crystal & symmetry & system & theory & remark & result & measured \\
\hline
cobalt nickel silicide Co$_2$NiSi$_6$ & P$\bar{3}$m1 & - & PET-OMat-S (machine-learned potential) & - & volume 12.9 Å^3/atom & - \\
wurtzite AlN & P63mc & -1% biaxial strain in the (10-10) plane & MACE-MPA-0 (machine-learned potential) & - & volume 10.5 Å^3/atom & unstrained AlN (P63mc): volume 10.43 Å³/atom (diffraction) \\
titanium molybdenum nickel silicide TiMoNi$_2$Si$_4$ & P2/m & - & DFT-PBE & - & lattice parameter a 4.532 Å; unit-cell edge length b 3.405 Å; lattice parameter c 6.940 Å; crystal density 5.791 g/cm³; mean nearest-neighbor separation 2.415 Å; conventional unit-cell parameter β 90.33 degrees & - \\
strontium iodide (SrI$_2$) & Fm$\bar{3}$m & ε$_{biax}$ = +3% in the (001) plane & PBE+D3(BJ) & - & hole eff. mass (directional harmonic avg.) 0.593 m0; ΔE vs. the undeformed cell 12.77 meV/atom; average in-plane stress (tensile positive) 1.574 GPa & - \\
Ta-W-Mo compound TaWMo & Fmm2 & ε$_{biax}$ = +1.6% in the (001) plane & PET-OMat-S (machine-learned potential) & - & volume 16.9 Å^3/atom & - \\
hafnium niobium carbide HfNb$_4$C$_5$ & R$\bar{3}$m & - & PET-OMat-S (machine-learned potential) & - & incompressibility 270 GPa & - \\
lead copper thallium oxide Pb$_2$CuTlO$_5$ & P4/mmm & - & DFT-PBE & - & ΔE$_f$ -0.67 eV atom⁻¹ & - \\
rubidium nickel fluoride (RbNiF$_3$) & Pm$\bar{3}$m & - & hybrid DFT (HSE06) & - & calculated band gap 6.30 eV & - \\
Na2Mn2AsSb & P4mm & - & DFT-PBEsol & - & ΔE$_f$ -0.26 eV atom⁻¹ & - \\
Cd4InGaO6 & P2/m & - & DFT-PBE & - & ΔE$_f$ -1.20 eV atom⁻¹ & - \\
tetragonal perovskite SRO & I4/mcm & - & DFT (r2SCAN) & - & electronic density of states near the Fermi level (within about 0.4 eV) 0.301 states/eV per atom; DOS spin polarization near E$_F$ -76.51 %; largest local spin magnetic moment μ$_{spin}$ 1.431 μ_B & SrRuO3 (Pnma): ordered moment 1.4 μB (for Ru, neutron powder diffraction) \\
GaAl2N3 & P3m1 & P3m1 order with 33% unlike pairs & PBEsol+D3(BJ) & doubtful: it includes the strain energy of another functional's geometry & total-energy difference E − E(ordered P63mc) -0.061 meV/atom & - \\
calcium telluride (CaTe) & F$\bar{4}$3m & - & HSE06@PBE & - & calculated band gap 3.85 eV & CaTe (Fm-3m): optical gap 4.1 eV \\
Zn2PbO4 & Fd-3m & - & SevenNet-0+D3(BJ) (machine-learned potential) & without LO-TO splitting & highest-frequency Γ mode without LO–TO splitting 570 cm⁻¹ & - \\
Ga2 S1 Te1 & R$\bar{3}$m & - & DFT-PBEsol & - & electronic density of states near the Fermi level (within about 0.2 eV) 0.416 states/eV per atom; mean magnitude of the group velocity on the Fermi surface 8.641 10⁵ m/s & - \\
lithium carbide LiC & Immm & ε$_{biax}$ = +3% in the (010) plane & DFT-PBEsol & - & electron effective mass 0.62 m0 & - \\
α-titanium & P6$_3$/mmc & - & DFT-PBEsol & - & crystal density 4.761 g/cm³; mean nearest-neighbor separation 2.841 Å; lattice parameter a 2.898 Å; lattice parameter c 4.591 Å; mean bond length between the Ti site and its 12 nearest neighbours 2.869 Å & density 4.506 g/cm³ (α, hcp, 293 K), a = 2.95 Å (α, 298 K) \\
C5 Ge1 Si4 Sn2 & P3m1 & - & rev-vdW-DF2 & - & volume 14.0 Å^3/atom & - \\
RhNiAl2 & P4/mmm & -3.6% biaxial strain in the (001) plane, other dimensions held & DFT-PBEsol & - & electronic density of states near the Fermi level (within about 0.2 eV) 0.355 states/eV per atom; mean magnitude of the group velocity on the Fermi surface 5.428 10⁵ m/s; ΔE vs. the undeformed cell 46.45 meV/atom; average in-plane stress (tensile positive) -17.96 GPa & - \\
galena (PbS) & Fm-3m & - & DFT (LDA) & - & volume 24.8 Å^3/atom & volume 26.15 Å³/atom (diffraction) \\
sodium chromium fluoride Na$_3$CrF$_7$ & Cm & - & PBE+U & - & volume 13.2 Å^3/atom & - \\
Ge1 N4 Si2 & Cc & -0.5% uniaxial deformation along [010] & DFT-PBE & - & electron effective mass 0.44 m0 & - \\
LiMg2Mn3O8 & R3m & -3.6% biaxial strain in the (0001) plane & DFT-PBEsol & - & electronic density of states near the Fermi level (within about 0.4 eV) 0.180 states/eV per atom; largest local spin magnetic moment μ$_{spin}$ 2.454 μ_B; ΔE vs. the undeformed cell 28.14 meV/atom; average in-plane stress (tensile positive) -12.92 GPa & - \\
Ge2 Si5 Sn5 & Pmm2 & - & PET-MAD-S 1.6 (machine-learned potential) & - & ΔE$_f$ 0.12 eV atom⁻¹ & - \\
In2GeHfO7 & Cm & - & DFT-PBEsol & - & d$_{min}$(Ge–first shell) 1.729 Å; maximum distance from Ge to its first-shell neighbors 1.791 Å & - \\
Cd1 S1 Se1 Zn1 & P3m1 & ε$_{biax}$ = +0.75% in the (0001) plane & PET-MAD-S 1.6 (machine-learned potential) & - & volume 24.2 Å^3/atom & - \\
sodium gold antimonide NaAu$_4$Sb$_2$ & R$\bar{3}$m & - & DFT-PBEsol & doubtful: it includes the strain energy of another functional's geometry & ΔE$_f$ -0.10 eV atom⁻¹ & - \\
Ge7 Si1 & P$\bar{4}$3m & ε$_{biax}$ = +1% in the (110) plane & DFT (r2SCAN) & - & ΔE vs. the undeformed cell 2.413 meV/atom; average in-plane stress (tensile positive) 1.707 GPa & - \\
TiTaRuCu & F-43m & - & PET-OMAD-S (machine-learned potential) & - & volume 14.7 Å^3/atom & - \\
CuPt-ordered InAlP2 & R3m & -1.5% biaxial strain in the (0001) plane & TPSS & - & calculated minimum direct band gap 1.645 eV & Al0.5In0.5P (alloy, F-43m): smallest direct gap 2.61 eV (film, 6e+17 carriers per cm³, p-type cladding layer in laser structure, photoreflectance) \\
aluminum indium phosphide Al$_3$InP$_4$ & P$\bar{4}$3m & fixed Al$_3$InAs$_4$ cell & DFT-PBE & - & lowest q = 0 optical phonon frequency ν$_{opt}$ (minus sign if imaginary) 103.9 cm⁻¹; ε$_∞$ (isotropic average) 9.448; directionally averaged long-wavelength refractive index 3.074; refractive index difference n$_e$ − n$_o$ 0.000 & - \\
silver selenide (Ag$_2$Se) & Cmce & - & WC & - & calculated band gap 0.00 eV & Ag2Se (P212121): band gap 0.15 eV \\